Computed values

[PW91] TaNb2VO10 [P-4] (remark: doubtful): hole mass (harmonic mean over directions) = 1.857 m_e
[r2SCAN+D3(BJ)] GeSnS3Se [P3m1, trigonal], (0001) biaxial strain, ε_∥ = -4.5%, ε_⊥ = 0: calculated band gap = 0.00 eV
[PET-OMAD-S (machine-learned potential)] ordered W0.5Mo0.5Al5 [P312, trigonal]: bulk modulus = 132 GPa
[r2SCAN+SOC] AlF3 [Pm-3m]: bulk modulus = 141 GPa [measured: AlF3 (R-3c): bulk modulus 53.06 GPa (powder, 295 K, diamond-anvil X-ray diffraction)]
[PET-OMat-S (machine-learned potential)] SiGe2N4 [I-42d, tetragonal], (001) plane strained biaxially by -1%: volume = 10.9 Å³ per atom
[WC] ZrW2N3 [P-3m1, trigonal]: calculated band gap = 0.00 eV
[MACE-MPA-0 (machine-learned potential)] Co3NiSi8 [R-3m, rhombohedral], (0001) plane strained biaxially by +2%: energy relative to the unstrained cell = 11.24 meV/atom, mean in-plane stress, positive in tension = 6.602 GPa
[GGA-PBE] ordered Ge0.25Si0.75 [Fmm2, orthorhombic], (100) plane strained biaxially by -2%: longest distance from Ge to its first shell of neighbours = 2.427 Å, strain normal to the (100) plane = 1.040 %